Simulation summary

Q: What does r²SCAN give for tetragonal Zr₃Fe₂Cu in P4/mmm?
A: The V/N is 16.2 A^3/atom.

Q: What does BEEF-vdW give for Y substituting for Ti in anatase TiO2 in I41/amd (1 in 18)?
A: The calculated largest gap near E_F is 1.989 eV and the calculated E_LUMO − E_HOMO is 0.079 eV.
Experiment gives undoped TiO2 (I41/amd) an optical gap of 3.2 eV (the edge, not the first allowed direct transition, at room temperature, by optical absorption).

Task: estimate the optB88-vdW result for hexagonal Mg₆RhBi₂ (10-10) in P-62m (14.0 Å film).
Answer: calculated bandgap 0.00 eV

Q: What does GGA-PBEsol give for a slab cut parallel to the (010) plane of BaZnP (about 12 Å thick (on the ordered crystal's own axes), with Cu for the outermost Zn)?
A: The calculated E_g (direct) is 0.497 eV.

Q: What does r2SCAN+SOC give for tetragonal Ir₅Rh₄ (100) in I4/mmm (8.1 Å film)?
A: The work function φ is 4.64 eV.

Q: What does r²SCAN give for the P_S defect (next to 1 Ca and 3 Mo) in Chevrel phase CaMo₆S₈ (1 in 16)?
A: The electronic DOS in a window of about ±0.4 eV centered on the Fermi energy is 0.504 states/eV per atom.

Q: What does HSE give for Sc2NiAg in P4/mmm?
A: The electronic DOS in a window of about ±0.4 eV centered on the Fermi energy is 0.574 states/eV per atom.

Q: What does WC give for the W_Al defect (4-fold site) in theta-Al₂O₃ (1 in 12)?
A: The net μ_spin per cell is 3 Bohr magnetons and the maximum site-projected spin moment is 2.199 Bohr magnetons.

Q: What does LDA give for monoclinic Pt₂NiCu₃ in C2/m?
A: The electronic DOS in a window of about ±0.2 eV centered on the Fermi energy is 0.597 states/eV per atom.

Task: estimate the GGA-PBEsol result for P substituting for S (site 1 of 2) in KS in P-62m (1 in 18).
Answer: net μ_spin per cell 0.999 Bohr magnetons and maximum site-projected spin moment 0.259 Bohr magnetons

Q: What does r²SCAN give for the Ta_Sc defect in tetragonal Sc₂Pd₈Te in P4/mmm (1 in 6)?
A: The a is 4.006 Å, the lattice constant c is 11.45 Å, the avg. dopant–NN distance (12 neighbors) is 2.775 Å and the volumetric strain based on volume per atom is -0.137 %.

Q: What does r²SCAN give for the (001) surface of CsAgCl2 in P4/nmm (9.7 Å film)?
A: The calculated E_g (direct) is 3.232 eV.

Task: estimate the r²SCAN result for Co2CuAl3 in P4/mmm.
Answer: C44 142.9 GPa, Hill-averaged Poisson ratio 0.242, longitudinal acoustic velocity (polycrystalline average) 7.177 km s⁻¹, aggregate shear-wave velocity V_S 4.188 km s⁻¹ and Debye temperature from elastic constants 607.6 K

Q: What does rev-vdW-DF2 give for the (11-20) surface of TaNb2C2 in R-3m (9.4 Å film)?
A: The electronic DOS in a window of about ±0.2 eV centered on the Fermi energy is 0.613 states/eV per atom.

Task: estimate the r²SCAN result for orthorhombic Mg₂Cd₃STe₄ (100) in Imm2 (6.7 Å film).
Answer: surface energy γ 0.34 J m-2

Task: estimate the r²SCAN result for Y4ScS4 in I4/m.
Answer: electronic DOS in a window of about ±0.4 eV centered on the Fermi energy 0.559 states/eV per atom

Task: estimate the r²SCAN result for the Cu_Au⁰ defect in tetragonal AuCu₃Zn₄ in P4/mmm (32-atom cell).
Answer: mean outward relaxation of the nearest neighbours around the defect -0.061 Å and maximum atomic displacement in the host lattice 0.061 Å

Task: estimate the vdW-DF-cx result for rhombohedral ZrTi₂VN₄ in R-3m (remark: doubtful: it includes the strain energy of another functional's geometry).
Answer: E_form -1.97 eV/atom

Q: What does N12-SX give for monoclinic Pt₃SeS₅ in Cm (remark: doubtful)?
A: The m_e* is 0.35 mₑ.

Q: What does AM05 give for the V_N⁰ defect (site 2 of 6) in monoclinic AlB₂N₃ in Pm (48-atom cell)?
A: The net μ_spin per cell is 0.996 Bohr magnetons and the maximum site-projected spin moment is 0.145 Bohr magnetons.

Q: What does r²SCAN give for Mg3ZnCd2Se3Te3 in Cm?
A: The V/N is 29.6 A^3/atom.

Task: estimate the LDA result for Pb substituting for Ti (8-fold site) in Ti5Si3 in P63/mcm (1 in 30).
Answer: electronic DOS in a window of about ±0.4 eV centered on the Fermi energy 0.778 states/eV per atom

Q: What does r²SCAN give for Cu3Au-type Pt₃Sn (311) (3.6 Å film)?
A: The electronic DOS in a window of about ±0.2 eV centered on the Fermi energy is 0.819 states/eV per atom.

Task: estimate the GGA-PBEsol result for orthorhombic Mo₈Co₃Ir₅ in Fmm2.
Answer: calculated bandgap 0.00 eV